TbNb6Sn6 (P6/mmm): calculated and measured properties

Volume
- calculated, r2SCAN meta-GGA: 21.39 Å³/atom
- expt.: 21.12 Å³/atom (293 K, diffraction)